- Hg5 Se5 Te1 Zn1 in Pmm2: Stillinger-Weber (force field) VRH shear modulus G 19.34 GPa, polycrystalline Young's modulus (Hill) 51.66 GPa, VRH Poisson's ratio 0.336, polycrystalline longitudinal elastic wave velocity vl 3.161 km s⁻¹, polycrystalline transverse sound velocity 1.571 km s⁻¹, θD from elastic constants 172.7 K
- Al4 Ir1 Rh3 in P4/mmm, +2% biaxial strain in (110), no Poisson relaxation: r2SCAN D(E) averaged from about 0.2 eV below to about 0.2 eV above EF 0.303 states/eV per atom, ΔE vs. the undeformed cell 16.30 meV atom⁻¹, ⟨σ∥⟩ (tension positive) 9.363 GPa
- ordered CaAl1.5Ga2.5 in C222: r2SCAN+SOC D(E) averaged from about 0.2 eV below to about 0.2 eV above EF 0.226 states/eV per atom
- 2H-TaS2 in P6_3/mmc, under uniaxial strain of +1.2% in the [1-100] direction: r2SCAN+rVV10 D(E) averaged from about 0.2 eV below to about 0.2 eV above EF 0.768 states/eV per atom, ΔE vs. the undeformed cell 1.703 meV atom⁻¹, uniaxial stress σ (positive in tension) 2.218 GPa
- Co3 Nb2 Ru1 in R-3m, biaxially strained by +3% in the (0001) plane: r2SCAN average volume per atom 13.6 A^3/atom
- Co3 Ga6 Ni2 Rh1 in I4/mmm, in the RhCo3Ni2Al6 lattice: r2SCAN (remark: doubtful) highest spin moment of any atom 1.115 μ_B
- C2H6Hg in P2_1/c: rVV10 electron effective mass m* 0.89 m₀
- Mg3Y3Au2Cu in P-62m, +2.4% biaxial strain in the (11-20) plane: BEEF-vdW D(E) averaged from about 0.2 eV below to about 0.2 eV above EF 0.798 states/eV per atom
- Lu1 O3 Sc1 in R3c: MACE-MPA-0 (machine-learned potential) average volume per atom 12.7 A^3/atom
- Bi2 Cu1 K1 O2 S2 in P-4m2: SG4 electron effective mass m* 0.20 m₀
- Hg6 S1 Se4 Te1 in C222: Stillinger-Weber (force field) (remark: without LO-TO splitting) highest phonon wavenumber at q = 0 (without LO–TO splitting) 327 cm-1
- Co1 Cu1 Pd1 Pt1 in F-43m: PBEsol formation energy from the elements 0.03 eV atom⁻¹
- C1 Hf2 Mg2 in R-3m: r2SCAN (remark: without LO-TO splitting) highest phonon wavenumber at q = 0 (without LO–TO splitting) 602 cm-1
- Ga1 Mg2 O6 Pd1 in R3: SevenNet-l3i5 (machine-learned potential) (remark: without LO-TO splitting) highest phonon wavenumber at q = 0 (without LO–TO splitting) 607 cm-1
- Cu1 Pd1 Sr4 Zn2 in P-6m2: PET-OMat-S (machine-learned potential) average volume per atom 33.8 A^3/atom
- Ag2 Co1 Cu2 in I4/mmm: PBEsol calculated energy band gap 0.00 eV
- NiZn7 in Fm-3m: BEEF-vdW average volume per atom 14.3 A^3/atom
- Br1 In1 Te1 in C2/m: r2SCAN+D3(BJ) reciprocal of the direction-averaged inverse hole effective mass 0.740 m₀
- zinc-blende CdTe in F-43m: HSE06 average volume per atom 35.3 A^3/atom [measured: volume = 34.01 Å³/atom (diffraction)]
- PbTi2SnO6 in Amm2, -1% uniaxial strain along [100]: PBEsol (remark: doubtful) reciprocal of the direction-averaged inverse hole effective mass 0.523 m₀
- N2 Te1 Zr2 in P-3m1, under uniaxial strain of +1.5% in the [11-20] direction: r2SCAN-L D(E) averaged from about 0.2 eV below to about 0.2 eV above EF 0.111 states/eV per atom
- As1 Bi1 La2 in P4/mmm, in the Y2AsBi lattice: LDA D(E) averaged from about 0.2 eV below to about 0.2 eV above EF 0.142 states/eV per atom
- Co1 O3 Sn1 in R-3, under uniaxial strain of -3% in the [0001] direction: r2SCAN calculated energy band gap 0.73 eV
- Au2 Ta1 in Immm: BEEF-vdW average volume per atom 17.8 A^3/atom